Calculated properties

AlGeTe₃ (#162) by HSE06 -> calculated smallest direct gap 1.79 eV, calculated E_gap with SO coupling 1.47 eV
SnBi₂Te₄ (#166) by Boltzmann equation in r2SCAN+rVV10 -> coherence fraction κC/(κP + κC) at 300 K from r2SCAN BTE calculations 13.22 %, max-to-min anisotropy ratio of the phonon thermal conductivity at 300 K from r²SCAN BTE calculations 2.43, smallest principal value of the lattice thermal conductivity tensor at 300 K from the Boltzmann transport equation with r²SCAN 0.60 W/(m·K), r2SCAN BTE mode-averaged phonon linewidth normalized by frequency at 300 K 3.04 %, directionally averaged lattice thermal conductivity κL at 300 K from the r2SCAN phonon BTE 1.16 W/(m·K)
AuSCl (#2) by HSE06+D3 -> calculated Eg 1.12 eV
W₂Y₂O₉ (#14) by HSE06 -> calculated smallest direct gap 4.73 eV, calculated E_gap with SO coupling 4.72 eV, calculated density 7.28 g/cm^3, energy relative to the most stable decomposition products 54 meV/atom
GdCuW2O8 (P-1) by r2SCAN+U -> average sound velocity vm 2.58 km/s, max. P-wave velocity VP over all directions 4.91 km/s, minimum acoustic velocity v_min over all propagation directions 1.92 km/s, Zac (polycrystalline) 35.4 MRayl, Cahill minimum thermal conductivity κ_min at 300 K 0.86 W/(m·K)
chalcopyrite MgSiP₂ by r2SCANh -> calculated Eg 2.08 eV; vs experimental value: band gap = 2.2 eV
PdSiS₃ (#12) by r2SCAN -> E_form -0.63 eV atom⁻¹
ZnLa₄Te₃ (#65) by r2SCAN+rVV10 -> compression modulus 56 GPa